First-principles data

MACE-MPA-0 (machine-learned potential) run on Ba3ZrHf2O9 (space group #164) (remark: without LO-TO splitting) finished: highest optical phonon frequency at Γ = 746 1/cm
DFT (PBEsol) run on B2 YZn (space group Pm-3m) (remark: without LO-TO splitting) finished: highest optical phonon frequency at Γ = 149 1/cm
PET-MAD-S 1.6 (machine-learned potential) run on Hg5STe4 (space group R3m) (remark: without LO-TO splitting) finished: highest optical phonon frequency at Γ = 238 1/cm
MEAM (force field) run on rock-salt TiN (space group Fm-3m), +0.75% biaxial strain in the (110) plane (remark: without LO-TO splitting) finished: highest optical phonon frequency at Γ = 544 1/cm
PET-OMat-S (machine-learned potential) run on In2AlSbAs2 (space group Imm2), on the lattice of In2GaSbAs2 (remark: without LO-TO splitting) finished: highest optical phonon frequency at Γ = 321 1/cm
DFT (LDA) run on tantalum pentoxide (Ta2O5) (space group #65), uniaxial [010] strain of +2%, laterally clamped (remark: without LO-TO splitting) finished: highest optical phonon frequency at Γ = 841 1/cm
PET-OMat-S (machine-learned potential) run on InIr (space group #221) (remark: without LO-TO splitting) finished: highest optical phonon frequency at Γ = 153 1/cm
MACE-MPA-0 (machine-learned potential) run on YSi2TaO8 (space group #119) (remark: without LO-TO splitting) finished: highest optical phonon frequency at Γ = 1014 1/cm
DFT (PBEsol) run on zinc-blende CuCl (space group F-43m), -0.75% biaxial strain in the (110) plane (remark: without LO-TO splitting) finished: highest optical phonon frequency at Γ = 195 1/cm; vs experiment: unstrained CuCl (F-43m): highest zone-centre phonon = 166 cm⁻¹ (4.2 K, inelastic neutron scattering)
MACE-MPA-0 (machine-learned potential) run on RuNi (space group P4/mmm), on the lattice of RuIr (remark: without LO-TO splitting) finished: highest optical phonon frequency at Γ = 115 1/cm
DFT (PBEsol) run on KLaHf2O6 (space group #121) (remark: without LO-TO splitting) finished: highest optical phonon frequency at Γ = 798 1/cm
DFT (PBEsol) run on SrCuOS (space group Pmmm) (remark: without LO-TO splitting) finished: highest optical phonon frequency at Γ = 444 1/cm
DFT (PBE) run on cubic boron phosphide, uniaxial strain ∥ [110]: -3% (remark: without LO-TO splitting) finished: highest optical phonon frequency at Γ = 833 1/cm; vs experiment: unstrained BP (zinc blende, F-43m): highest zone-centre phonon = 794 cm⁻¹ (300 K, Raman scattering)
MACE-MPA-0 (machine-learned potential) run on Pb5SSe4 (space group #139) (remark: without LO-TO splitting) finished: highest optical phonon frequency at Γ = 210 1/cm
DFT (PBE) run on MgYAuPb (space group #216), (001) in-plane biaxial strain of +2% (remark: without LO-TO splitting) finished: highest optical phonon frequency at Γ = 174 1/cm
DFT (PBE) run on SrPtSb (space group #187), (0001) in-plane biaxial strain of +0.75% (remark: without LO-TO splitting) finished: highest optical phonon frequency at Γ = 174 1/cm
PET-MAD-S 1.6 (machine-learned potential) run on GaAl2H9 (space group #164) (remark: without LO-TO splitting) finished: highest optical phonon frequency at Γ = 2105 1/cm
MACE-MPA-0+D3(BJ) (machine-learned potential) run on Tl8TeS3Se4 (space group #156) (remark: without LO-TO splitting) finished: highest optical phonon frequency at Γ = 229 1/cm
DFT (PBEsol) run on tantalum carbide (TaC) (space group #225), same cell size and shape as VC (remark: without LO-TO splitting) finished: highest optical phonon frequency at Γ = 814 1/cm
PBE+D3(BJ) run on ZrPtSe4 (space group #10), [001], [010] shear strain component = +2.25% (remark: without LO-TO splitting) finished: highest optical phonon frequency at Γ = 241 1/cm
rigid-ion Morse (force field) run on Mg2Zn3O5 (space group Imm2) (remark: without LO-TO splitting) finished: highest optical phonon frequency at Γ = 660 1/cm
DFT (r2SCAN) run on WAsBr, nanosheet (remark: without LO-TO splitting) finished: highest optical phonon frequency at Γ = 280 1/cm
DFT (PBE) run on CaF2-type PtGa2 (remark: without LO-TO splitting) finished: highest optical phonon frequency at Γ = 164 1/cm
PBE+D3(BJ) run on 2H-tungsten diselenide (space group #194), [1-100], [0001] shear strain component = +3% (remark: without LO-TO splitting) finished: highest optical phonon frequency at Γ = 306 1/cm; vs experiment: unstrained WSe2 (P63/mmc): highest zone-centre phonon = 310 cm⁻¹ (resonant Raman scattering)